Calculated properties

[DFT (PBEsol)] Zn5Ag2Mn3 (P4/mmm): cell volume per atom = 13.7 Å3/atom
[DFT (PBE)] AlGaIn2N4 (Cm), -1% uniaxial deformation along [100]: distance from Ga to its farthest first-shell neighbor = 2.027 Å, average strain perpendicular to the loading direction = 0.270 %
[WC] HfZr2N3 (P21/m): DOS within ~0.4 eV of E_F = 0.306 states/eV per atom, relative energy E_rel (reference: P2/m ordering) = -4.383 meV per atom
[rev-vdW-DF2] h-BN, +1.6% uniaxial deformation along [1-100] (remark: doubtful): hole effective mass (harmonic mean over directions) = 0.969 m_e
[DFT (PBEsol)] WC-type TaN, -3% (0001) biaxial strain (remark: without LO-TO splitting): top zone-centre optical mode = 591 cm-1
[optB88-vdW] MoReS3Se (Pmm2), -2.4% biaxial strain in the (010) plane, other dimensions held: DOS within ~0.4 eV of E_F = 0.389 states/eV per atom
[DFT (PBE)] Sn4S7Se (R3m): cell volume per atom = 24.9 Å3/atom
[PBEsol+D3] B4 MgO, 4.5 GPa: cell volume per atom = 10.7 Å3/atom [observed: MgO (Fm-3m) at ambient pressure: volume 9.33 Å³/atom (diffraction)]
[PBE0@PBE] cubic antiperovskite Ca3NSb: calculated bandgap = 1.98 eV
[DFT (PBEsol)] WO2 (Pa-3), in the SnO2 lattice: incompressibility = 205 GPa
[DFT (PBEsol)] Au3Co3Mn2 (P-4m2): cell volume per atom = 13.5 Å3/atom
[DFT (PBEsol)] beta-Hg3K2Ge2S8, -1.5% uniaxial deformation along [100]: distance from S to its farthest first-shell neighbor = 2.450 Å, average strain perpendicular to the loading direction = 0.714 %